Simulation summary

Q: What does vdW-DF2 give for CsCl-type FeAl?
A: The lattice constant a is 2.912 Å.
In the lab, FeAl (Pm-3m) shows a = 2.908 Å (CsCl type, powder diffraction).

Q: What does OFR2 give for L12 FePd3 (Pm-3m)?
A: The spin moment of Fe is 3.38 μB and the spin moment of Pd is 0.36 μB.
Experiment gives FePd3 (Pm-3m) an ordered moment of 2.73 μB (ordered AuCu3 type, for Fe) and an ordered moment of 0.42 μB (Cu3Au type, for Pd, atomically ordered, neutron diffraction).

Q: What does SCAN give for zinc-blende HgSe?
A: The volume is 29.0 Å³ per atom.
When HgSe (F-43m) is measured, the volume is 27.98 Å³/atom (diffraction).

Q: What does revPBE give for FePS3 (#12) (remark: without LO-TO splitting)?
A: The highest zone-center phonon is 547 cm⁻¹.
As measured, it has a highest zone-centre phonon of 580 cm⁻¹ (at room temperature, by Raman scattering, on a single crystal).

Task: estimate the rVV10 result for bixbyite-type Tm2S3.
Answer: formation energy -2.15 eV per atom

Task: estimate the HSE06, corrected for spin-orbit coupling result for MoI2 (#64) (remark: it relaxed far from the starting structure).
Answer: calculated band gap 2.46 eV

Task: estimate the r2SCAN+D3 result for pyrite-type MnTe2 (remark: D3 may have made this false).
Answer: formation energy -0.44 eV per atom
In experiments on it, the formation enthalpy is -30 kcal/mol (298 K).

Task: estimate the HSE06, corrected for spin-orbit coupling result for tetragonal TlInSe2 (I4/mcm).
Answer: formation energy -0.58 eV per atom

Q: What does revPBE give for Co2TiGa (Fm-3m)?
A: The formation energy is -0.49 eV per atom.
Experiment gives it a formation enthalpy of -217 kJ/mol (give or take 0.027, at 298 K, by direct synthesis calorimetry).

Task: estimate the r²SCAN result for TlPbI3 (Cmcm).
Answer: lattice constant a 4.660 Å, lattice constant b 15.227 Å and lattice constant c 11.901 Å
Experimentally, TlPbI3 (Cmcm) has a = 4.622, b = 14.871, c = 11.814 Å (295 K, powder X-ray diffraction, on the paper's own axes).

Task: estimate the optB88-vdW result for NbN (Fm-3m).
Answer: elastic constant C33 674 GPa, elastic constant C44 70.8 GPa and elastic constant C66 70.8 GPa
When it is measured, the C44 is 117 GPa (295 K, neutron scattering).

Q: What does LDA give for Cu2SnS3 (#9)?
A: The lattice constant a is 6.526 Å, the lattice constant b is 11.296 Å, the lattice constant c is 6.546 Å and the cell angle β is 109.68 degrees.
Experiment gives it a = 6.66, b = 11.54, c = 6.66 Å (powder, XRD, on the paper's own axes).